- Fe6AlSn intermetallic (P4/mmm, No. 123), (1 0 1) surface plane: r²SCAN E_vac − EF 4.1 eV
- indium aluminum telluride (InAlTe3) (Cc, No. 9): HSE theoretical lowest direct bandgap 1.81 eV
- Be26NiSe27 (F-43m): r²SCAN crystal density 4.29 g/cm^3, E_hull (compound itself excluded from the hull) 17 meV/atom, cohesive energy (E_coh) 4.08 eV/atom
- Pr2Zn2I (P-6m2): r²SCAN formation energy from the elements -0.8 eV/atom
- magnesium mercury sulfide (Mg3HgS4) (P-43m, No. 215), start: r²SCAN: GW (G₀W₀@r2SCAN) theoretical band-gap energy 3.7 eV
- Li2CaGeO4(1 0 0) surface (I-42m, No. 121): r²SCAN E_vac − E_VBM (semilocal DFT) 8.00 eV, χ (semilocal DFT) 2.88 eV
- LaSeF (P6_3/mmc, No. 194), neutral vacancy on the La sublattice: r²SCAN change in net spin moment caused by a single vacancy 2.44 μB
- PrOS (Cmce): the study of doping limits (r2SCAN, against HSE06's band edges) n-type dopability limit below the conduction-band minimum (CBM) 0.67 eV, p-type Fermi-level pinning energy above the valence-band maximum -0.85 eV
- Y2PtSe (Cmcm): optB86b-vdW net magnetization 0.0 μ_B/atom
- RaCa7Nb8O24(O2)4 (P1): r²SCAN volume 15 Å³/atom
- bismuth telluride (Bi2Te3) (Pnma, No. 62), (1 0 0) surface plane: HSE06, as a correction to r2SCAN+rVV10 HSE06 depth of the valence band maximum below the vacuum level 4.80 eV, electron affinity χ calculated with HSE06 4.11 eV [experiment: Bi2Te3 (R-3m): ionisation energy = 5.3 eV (photoemission threshold), electron affinity = 5.2 eV]
- NaCl-type TbSe: r2SCAN+rVV10 volume 24 Å³/atom [experiment: volume = 23.65 Å³/atom (diffraction)]
- GdTaRu2 intermetallic (P4/mmm, No. 123): r²SCAN formation energy from the elements -0.4 eV/atom
- WPt2 (Immm): r²SCAN r2SCAN full-QHA average linear CTE at 300 K 8.5 ppm/°C, percentage of the positive CTE contribution offset by negative-Grüneisen modes at 300 K (r2SCAN) 0.00 %
- calcium gold silicide (CaAu2Si) (Cmcm, No. 63), (0 2 1) surface plane: r²SCAN specific surface energy 0.9 J m-2
- Ti4MnRu3 intermetallic (P4/mmm, No. 123): r²SCAN (remark: the magnetic order is undecided) net magnetization 0.1 μ_B/atom
- CuMg2InSe4 (Cm): a search for surface states (r2SCAN) (remark: may differ on a face or cut of like energy) theoretical intrusion of empty surface bands into the bulk gap 0.00 eV, theoretical energy by which filled surface states extend into the bandgap 0.00 eV, theoretical combined extension of occupied and unoccupied surface states into the gap 0.00 eV
- alpha-Si3N4 (P31c, No. 159), Mg incorporated on the Si sublattice: the study of a defect (r2SCAN, against HSE06's band edges, with one trapped carrier's self-interaction removed) E_form (mid-gap Fermi level, growth conditions favoring the defect) 1.94 eV
- sodium cadmium oxide (NaCd3O4) (Cmmm, No. 65): r²SCAN K0 118 GPa
- calcium zirconium nickel silicide (CaZrNi2Si2) (P-3m1, No. 164): r²SCAN crystal density 4.93 g/cm^3, E_hull (compound itself excluded from the hull) 43 meV/atom, cohesive energy (E_coh) 5.13 eV/atom, total DOS at the Fermi energy 0.33 per eV per atom
- LiBi9Si6O26 (P3, No. 143): r²SCAN volume 14 Å³/atom
- PbSi26C27 (F-43m, No. 216): r2SCANh formation energy from the elements -0.2 eV/atom
- pyrochlore Y2Ge2O7(2 1 1) surface: G₀W₀@r2SCAN, with the vacuum from r2SCAN (remark: a learned potential puts a cut that couldn't be used 0.36 J/m² lower) one-shot GW electron affinity at the most stable facet 2.37 eV, E_vac − E_VBM (G0W0, lowest-energy surface) 8.20 eV
- cadmium beryllium telluride (CdBe4Te5) (I-4m2, No. 119): r2SCAN+rVV10 static dielectric constant for point-charge screening 9.0